[TASK] monoclinic ZnCdS4 (space group #14): excess of the minimum direct energy gap over E_g (DFT, TASK functional) = 0.23 eV
[a learned potential, on a structure that the potential relaxed and DFT didn't] triclinic Ga2Mg2C5N10 (space group #1): equilibrium volume V_0 from ML force field relaxation only (no DFT relaxation) = 13.13 Å³ per atom, MLIP formation energy (MLIP-relaxed structure, no DFT relaxation) = -0.237 eV per atom, MLIP energy above competing phases (MLIP-relaxed structure, no DFT relaxation) = 202 meV/atom
[r2SCAN] Sr3Pd2Cu (space group P-3m1): shear modulus G = 19 GPa, Young's modulus of elasticity = 51 GPa
[HSE06] kesterite copper zinc silicon sulfide (space group #82): V/N = 18 Å³ per atom [experimental value: Cu2ZnSiS4 (Pmn21): volume = 18.26 Å³/atom (296 K, diffraction)]
[r²SCAN+rVV10] MgBeTeS (space group R3m), temperature: 300: r2SCAN BTE lattice thermal conductivity along c at 300 K = 17.87 W/mK
[Meep, on r²SCAN with the gap of HSE06] monoclinic Bi2SrO4 (space group #12), gap: HSE06, wavelength: 193, period: 100, width: 30, height: 120: wire-grid polarizer extinction ratio at 193 nm = 37.8 dB, wire-grid polarizer transmittance at 193 nm = 36 %
[r2SCAN] FeHfTe (space group F-43m), (211) surface, no spin (remark: may be polar): surface energy per unit area = 1.8 J m-2
[r²SCAN+rVV10] hexagonal tungsten diselenide (WSe2) (space group #194): lattice thermal conductivity κ_a at 300 K from r2SCAN BTE calculations = 57.58 W/mK, r2SCAN lattice thermal conductivity κ_L in the b direction at 300 K from the phonon Boltzmann equation = 57.58 W/mK, r2SCAN BTE lattice thermal conductivity along c at 300 K = 2.67 W/mK, phonon mean free path at which the normalized cumulative κ_L reaches 0.5 (BTE with r2SCAN, T = 300 K) = 149.5 nm, Tr(κ_L)/3 of the isotopically pure material at 300 K (BTE, r2SCAN functional) = 42.28 W/mK, four-phonon scattering fraction for heat-carrying modes at 300 K from the Boltzmann transport equation with r2SCAN = 2.2 % [experimental value: thermal conductivity = 40 W/(m K) (in the basal plane, 295 K, time-domain thermoreflectance), thermal conductivity = 2.45 W/(m K) (along c, 295 K, time-domain thermoreflectance)]
[Boltzmann equation in r²SCAN+U] trigonal VMg2O3 (space group #164) (remark: without scattering by spins): maximum-to-minimum directional phonon thermal conductivity ratio at 300 K from r²SCAN+U = 1.4, lattice thermal conductivity along the least conductive direction at 300 K (r2SCAN+U) = 24.99 W/mK, κ_l,avg (300 K, phonon BTE, r2SCAN+U) = 31.06 W/mK
[DD-r²SCANH with spin-orbit coupling] monoclinic CdCu2SiTeSe3 (space group #8): theoretical band-gap energy = 1.3 eV
[r2SCAN] orthorhombic TaHfSi (space group #69): electron mean free path–resistivity product λρ_0 = 14.7 10⁻¹⁶ Ω m², resistivity × electron MFP, best axis = 9.4 10⁻¹⁶ Ω m², resistivity–mean free path product along the least favorable axis = 21.1 10⁻¹⁶ Ω m², transport spin polarisation P_t (negative for minority spin) = 0.00 %
[r²SCAN+U] Nb2V4O9 (space group P-3c1): shear modulus G = 85 GPa, Young's modulus of elasticity = 221 GPa
[r2SCAN] trigonal AlCo3FeSi (space group #156): bulk modulus K = 220 GPa
[r²SCAN+rVV10] monoclinic AgTe7 (space group #5), (31-1) face: surface energy per unit area = 0.3 J m-2
[HSE06] rhombohedral Y2AsN (space group #166): theoretical band-gap energy = 0.0 eV
[r2SCAN] triclinic Zr5Mg2O12 (space group #2), (111) face: VBM depth below vacuum = 6.8 eV